Simulation summary

* DyNi₂Ga (Pmma): r2SCAN meta-GGA average volume per atom 15.9 Å^3/atom
* orthorhombic CaMoO₃: r2SCAN+U+rVV10 average volume per atom 11.9 Å^3/atom; vs measured: volume = 11.84 Å³/atom (diffraction)
* Mg₂Cd₂Te₃Se (P4̄m2): r2SCAN+rVV10 average volume per atom 32.0 Å^3/atom
* Ba₃Ir(CN)₃ (P6₃/m): r2SCAN meta-GGA average volume per atom 21.5 Å^3/atom
* CsCl-type TaW: r2SCAN meta-GGA average volume per atom 16.8 Å^3/atom
* Ga₅As₃Se₃ (Cm): r2SCAN meta-GGA average volume per atom 23.8 Å^3/atom
* Mn₇GaN₂ (P4/mmm): r2SCAN meta-GGA average volume per atom 12.5 Å^3/atom
* CsCl-type CsAu: r2SCAN meta-GGA average volume per atom 39.3 Å^3/atom; vs measured: volume = 38.71 Å³/atom (diffraction)
* alpha-SnO (P4/nmm): r2SCAN0 average volume per atom 17.7 Å^3/atom; vs measured: volume = 17.48 Å³/atom (diffraction)
* Li2BaMnV2O8 (P-3): r2SCAN+U average volume per atom 12.5 Å^3/atom; vs measured: volume = 12.64 Å³/atom (293 K, diffraction)
* TaNbCo (Fmmm): DFT (PBEsol) average volume per atom 15.1 Å^3/atom
* VMnCo₄Si₂ (R3̄m): r2SCAN meta-GGA average volume per atom 11.1 Å^3/atom
* Ca₂ZnSi (P2₁/m): r2SCAN meta-GGA average volume per atom 24.7 Å^3/atom
* In₆Se₇ (P2₁/m): HSEsol average volume per atom 25.3 Å^3/atom; vs measured: In6Se7 (P21): volume = 25.55 Å³/atom (diffraction)
* La3SbN2 (Cmcm): r2SCAN meta-GGA average volume per atom 27.7 Å^3/atom
* Pd2As (P-62m): r2SCAN meta-GGA average volume per atom 15.6 Å^3/atom; vs measured: Pd2As (Cmc21): volume = 14.98 Å³/atom (diffraction)